DFT results

intermetallic In$_{4}$Sn (C2/m), +0.75% isotropic strain within the (001) plane by HSE06 → calculated band gap 0.00 eV
rutile TiO$_{2}$ by HSE06 → calculated band gap 3.42 eV [experimental value: band gap = 3.0 eV (rutile, direct)]
trigonal K4SeSO6 (P3m1) by PBEsol → calculated band gap 4.30 eV
rubidium tantalum selenide RbTaSe$_{2}$ (P$\bar{6}$m2) by LDA → calculated band gap 0.52 eV
TiAg2In (Fm-3m) by HSE06 → calculated band gap 0.00 eV
GaAlAsBi (P3m1) by revM06 → calculated band gap 1.14 eV
InGa2 (R-3m) by LDA → calculated band gap 0.00 eV
nickel palladium zinc arsenide NiPd$_{3}$Zn$_{4}$As$_{4}$ (P$\bar{4}$3m) by HSE06 → calculated band gap 0.00 eV
In2Sb2S3Se3 (R3m), -1% biaxial strain in the (0001) plane by vdW-DF-cx → calculated band gap 0.89 eV
sodium aluminum silicide NaAlSi (P6$_{3}$/mmc) by revPBE0 → calculated band gap 1.43 eV [experimental value: NaAlSi (P4/nmm): band gap = 0 eV (a metal, no gap)]
As$_{4}$S$_{5}$ (P2$_{1}$) by HSE06+D3(BJ) → calculated band gap 2.53 eV
LiZrAsO5 (C2/c) by rev-vdW-DF2 → calculated band gap 3.79 eV